Simulation summary

PbCa3Se4 [Pmmm, No. 47]; hybrid DFT (HSE06); calculated minimum direct energy gap: 2.57 eV
Al2ZnGeN4 [I-42m, No. 121]; hybrid DFT (HSE06); calculated minimum direct energy gap: 4.23 eV
pyrochlore lanthanum stannate; hybrid DFT (HSE06); calculated minimum direct energy gap: 4.40 eV; calculated electronic band gap E_g with SOC included: 4.39 eV [experiment: optical gap = 3.93 eV (cubic, hydrothermal powder, 13 nm crystallites, from absorption edge, UV-vis diffuse reflectance), band gap = 4.3 eV (pyrochlore)]
Mg3Te2Se [Cc]; hybrid DFT (HSE06); calculated minimum direct energy gap: 3.20 eV
BaAl2O7B2 [R32, No. 155]; hybrid DFT (HSE06); calculated minimum direct energy gap: 6.37 eV [experiment: optical gap = 6.19 eV]
Ca2PI [R-3m]; hybrid DFT (HSE06); calculated minimum direct energy gap: 2.74 eV
Hf6Ag7F31 [R-3, No. 148]; r2SCAN0; calculated minimum direct energy gap: 5.97 eV; density: 7.43 g/cm³; decomposition energy (negative if stable): -12 meV/atom
ordered AgGa0.5Al0.5O2 [P-3m1, No. 164]; hybrid DFT (HSE06); calculated minimum direct energy gap: 3.79 eV; calculated electronic band gap E_g with SOC included: 2.41 eV